Computed values

1. HfMg2GeO6 (space group R3): DFT-PBE unit cell dimension a 5.196 angstrom, cell length c 14.01 angstrom, ρ_calc 6.020 g cm⁻³, avg. NN distance rNN 1.981 angstrom, distance from hafnium to the closest atom in its first coordination shell 2.040 angstrom, longest Hf bond length in the first coordination shell 2.177 angstrom
2. Sn2Cs2Cl3Br3 (space group P4mm): DFT-PBEsol unit cell dimension a 5.653 angstrom, cell length c 11.36 angstrom, ρ_calc 3.883 g cm⁻³, avg. NN distance rNN 2.997 angstrom, distance from chlorine to the closest atom in its first coordination shell 2.717 angstrom, longest Cl bond length in the first coordination shell 2.828 angstrom
3. Cd2PbS2Se (space group P3m1): DFT-PBE unit cell dimension a 4.330 angstrom, cell length c 11.28 angstrom, ρ_calc 5.214 g cm⁻³, avg. NN distance rNN 2.649 angstrom
4. Pb2Rh3S2 (space group R-3m), under biaxial strain of -1% in the (0001) plane: DFT-PBEsol unit cell dimension a 5.656 angstrom, cell length c 13.90 angstrom, ρ_calc 10.19 g cm⁻³, avg. NN distance rNN 2.461 angstrom, distance from rhodium to the closest atom in its first coordination shell 2.313 angstrom, longest Rh bond length in the first coordination shell 2.313 angstrom; vs measured: unstrained Pb2Rh3S2 (R-3m): a = 5.696 Å (293 K, X-ray diffraction); unstrained Pb2Rh3S2 (rhodplumsite, R-3m): density 9.74 g/cm³
5. SnSi2 (space group C2/m): DFT-PBEsol unit cell dimension a 17.74 angstrom, lattice parameter b 3.997 angstrom, cell length c 8.307 angstrom, ρ_calc 4.049 g cm⁻³, avg. NN distance rNN 2.437 angstrom, lattice angle β of the conventional cell 103.1 °
6. EuGe2-type BaSi2: DFT-PBE unit cell dimension a 4.071 angstrom, cell length c 5.342 angstrom, ρ_calc 4.191 g cm⁻³, avg. NN distance rNN 2.735 angstrom, distance from barium to the closest atom in its first coordination shell 3.309 angstrom, longest Ba bond length in the first coordination shell 3.309 angstrom; vs measured: a = 4.065, c = 5.347 Å (polycrystal, powder XRD), density 4.26 g/cm³ (high-pressure form, EuGe2 type)
7. TiHfSr2O6 (space group Amm2): DFT-PBE unit cell dimension a 7.997 angstrom, lattice parameter b 5.776 angstrom, cell length c 5.845 angstrom, ρ_calc 6.122 g cm⁻³, avg. NN distance rNN 2.078 angstrom, distance from strontium to the closest atom in its first coordination shell 2.639 angstrom
8. Al2GaScO6 (space group R3): DFT (LDA) unit cell dimension a 4.918 angstrom, cell length c 13.38 angstrom, ρ_calc 4.702 g cm⁻³, avg. NN distance rNN 1.887 angstrom, distance from scandium to the closest atom in its first coordination shell 2.004 angstrom, longest Sc bond length in the first coordination shell 2.179 angstrom
9. MgZn7S8 (space group P3m1): DFT-PBE unit cell dimension a 7.742 angstrom, cell length c 6.335 angstrom, ρ_calc 3.729 g cm⁻³, avg. NN distance rNN 2.363 angstrom
10. ZnS (space group P3m1): DFT-PBEsol unit cell dimension a 3.782 angstrom, cell length c 43.29 angstrom, ρ_calc 4.224 g cm⁻³, avg. NN distance rNN 2.317 angstrom, shortest interatomic distance involving Zn 2.314 angstrom; vs measured: ZnS (wurtzite, P63mc): density 4 g/cm³ (293 to 298 K)
11. zinc-blende ZnSe (space group F-43m), +1% biaxial strain in the (111) plane: DFT-PBE unit cell dimension a 5.764 angstrom, ρ_calc 5.009 g cm⁻³, avg. NN distance rNN 2.486 angstrom, distance from selenium to the closest atom in its first coordination shell 2.486 angstrom, longest Se bond length in the first coordination shell 2.499 angstrom, ε⊥ (normal to the (111) plane) -0.604 %; vs measured: unstrained ZnSe (F-43m): a = 5.669 Å (300 K); unstrained ZnSe (stilleite, cubic, F-43m): density 5.263 g/cm³ (298 K, X-ray cell volume)
12. SnHg2NiLi4 (space group R3m), under uniaxial strain of -0.8% in the [0001] direction: DFT-r2SCAN unit cell dimension a 4.492 angstrom, cell length c 22.43 angstrom, ρ_calc 7.708 g cm⁻³, avg. NN distance rNN 2.637 angstrom, distance from lithium to the closest atom in its first coordination shell 2.496 angstrom, longest Li bond length in the first coordination shell 3.373 angstrom
13. NiCuPt (space group F-43m): DFT-PBEsol unit cell dimension a 5.548 angstrom, ρ_calc 12.34 g cm⁻³, avg. NN distance rNN 2.402 angstrom
14. Co6TiMgC2 (space group P4/mmm): DFT-PBEsol unit cell dimension a 3.721 angstrom, cell length c 7.478 angstrom, ρ_calc 7.215 g cm⁻³, avg. NN distance rNN 2.007 angstrom
15. ZrS2 (space group Fm-3m): PBE+D3(BJ) unit cell dimension a 6.198 angstrom, ρ_calc 4.335 g cm⁻³, avg. NN distance rNN 2.684 angstrom, shortest interatomic distance involving Zr 2.684 angstrom; vs measured: ZrS2 (hexagonal, P-3m1): density 3.82 g/cm³ (theoretical density)
16. ordered Sn0.5Ge0.5 (space group Pmm2), under uniaxial strain of -2% in the [010] direction: DFT-PBE unit cell dimension a 4.392 angstrom, lattice parameter b 4.303 angstrom, cell length c 12.54 angstrom, ρ_calc 5.365 g cm⁻³, avg. NN distance rNN 2.647 angstrom, distance from tin to the closest atom in its first coordination shell 2.668 angstrom
17. ordered In0.5Sc0.5N (space group P3m1), under uniaxial strain of +2% in the [1-100] direction: DFT-PBEsol unit cell dimension a 3.584 angstrom, cell length c 5.405 angstrom, ρ_calc 5.255 g cm⁻³, avg. NN distance rNN 2.113 angstrom, distance from nitrogen to the closest atom in its first coordination shell 2.095 angstrom, longest N bond length in the first coordination shell 2.182 angstrom
18. ordered NiP0.5As0.5 (space group Amm2), under uniaxial strain of +1.5% in the [010] direction: DFT-PBEsol unit cell dimension a 4.892 angstrom, lattice parameter b 3.547 angstrom, cell length c 18.08 angstrom, ρ_calc 7.091 g cm⁻³, avg. NN distance rNN 2.320 angstrom, distance from phosphorus to the closest atom in its first coordination shell 2.266 angstrom
19. ZnMnS2 (space group Cm): DFT-PBEsol unit cell dimension a 6.482 angstrom, lattice parameter b 3.812 angstrom, cell length c 6.330 angstrom, ρ_calc 3.916 g cm⁻³, avg. NN distance rNN 2.309 angstrom, lattice angle β of the conventional cell 90.66 °
20. SnTi2Pb3O9 (space group Cm), under uniaxial strain of -1% in the [001] direction: DFT-PBE unit cell dimension a 11.19 angstrom, lattice parameter b 5.485 angstrom, cell length c 7.250 angstrom, ρ_calc 7.472 g cm⁻³, avg. NN distance rNN 2.021 angstrom, distance from titanium to the closest atom in its first coordination shell 1.736 angstrom
21. TaNbAsP (space group Cm): DFT-r2SCAN unit cell dimension a 12.08 angstrom, lattice parameter b 3.392 angstrom, cell length c 10.15 angstrom, ρ_calc 9.472 g cm⁻³, avg. NN distance rNN 2.557 angstrom, lattice angle β of the conventional cell 106.3 °
22. Sr2NiSi2O7 (space group P-421m): PBE+U unit cell dimension a 8.096 angstrom, cell length c 5.205 angstrom
23. Ru2Co2CuAl3 (space group P2/m), -1.5% biaxial strain in the (001) plane: DFT-PBE unit cell dimension a 5.734 angstrom, lattice parameter b 2.909 angstrom, cell length c 6.580 angstrom, ρ_calc 7.778 g cm⁻³, avg. NN distance rNN 2.503 angstrom, distance from cobalt to the closest atom in its first coordination shell 2.485 angstrom
24. NbTaNa2O6 (space group P4/m), under biaxial strain of +2% in the (001) plane: DFT-PBE unit cell dimension a 5.653 angstrom, cell length c 3.964 angstrom, ρ_calc 5.450 g cm⁻³, avg. NN distance rNN 2.127 angstrom, distance from sodium to the closest atom in its first coordination shell 2.643 angstrom, longest Na bond length in the first coordination shell 2.998 angstrom
25. TaCu3Se2S2 (space group Cmm2), under biaxial strain of -1% in the (001) plane: DFT-PBEsol unit cell dimension a 7.596 angstrom, lattice parameter b 7.855 angstrom, cell length c 5.535 angstrom, ρ_calc 5.970 g cm⁻³, avg. NN distance rNN 2.338 angstrom, distance from selenium to the closest atom in its first coordination shell 2.438 angstrom
26. ordered Hf0.4Ti0.6N (space group R-3m), under uniaxial strain of -1.5% in the [0001] direction: DFT-PBE unit cell dimension a 3.113 angstrom, cell length c 37.16 angstrom, ρ_calc 9.116 g cm⁻³, avg. NN distance rNN 2.173 angstrom, distance from titanium to the closest atom in its first coordination shell 2.144 angstrom, longest Ti bond length in the first coordination shell 2.171 angstrom
27. Al6Cu6Lu (space group Immm), under biaxial strain of +1.6% in the (001) plane: DFT-PBE unit cell dimension a 5.158 angstrom, lattice parameter b 8.712 angstrom, cell length c 8.636 angstrom, ρ_calc 6.146 g cm⁻³, avg. NN distance rNN 2.604 angstrom, distance from copper to the closest atom in its first coordination shell 2.520 angstrom
28. Co2Fe2BC (space group Pm): DFT-PBEsol unit cell dimension a 4.355 angstrom, lattice parameter b 2.840 angstrom, cell length c 4.471 angstrom, ρ_calc 7.577 g cm⁻³, avg. NN distance rNN 1.888 angstrom, lattice angle β of the conventional cell 90.76 °
29. Sn6Mn6Hf (space group P6/mmm), under uniaxial strain of -1.5% in the [0001] direction: DFT-PBEsol unit cell dimension a 5.330 angstrom, cell length c 8.681 angstrom, ρ_calc 9.488 g cm⁻³, avg. NN distance rNN 2.682 angstrom, distance from manganese to the closest atom in its first coordination shell 2.641 angstrom, longest Mn bond length in the first coordination shell 2.759 angstrom; vs measured: unstrained Sn6Mn6Hf (P6/mmm): a = 5.449, c = 8.977 Å (300 K, neutron powder diffraction)
30. rhombohedral SbI3: PBE+D3(BJ) unit cell dimension a 7.387 angstrom, cell length c 20.47 angstrom, ρ_calc 5.175 g cm⁻³, avg. NN distance rNN 3.017 angstrom; vs measured: a = 7.47 Å (hR8), density 4.85 g/cm³
31. rhombohedral NbKO3, initial space group R3m: DFT-PBE unit cell dimension a 5.735 angstrom, cell length c 7.060 angstrom, ρ_calc 4.459 g cm⁻³, avg. NN distance rNN 2.071 angstrom, shortest interatomic distance involving Nb 1.893 angstrom; vs measured: NbKO3 (Amm2): density 4.64 g/cm³ (298 K)
32. Cu2Mg3O4Cl2 (space group I4/mmm): DFT-r2SCAN unit cell dimension a 3.717 angstrom, cell length c 21.23 angstrom, ρ_calc 3.792 g cm⁻³, avg. NN distance rNN 2.135 angstrom, distance from magnesium to the closest atom in its first coordination shell 2.279 angstrom, longest Mg bond length in the first coordination shell 2.357 angstrom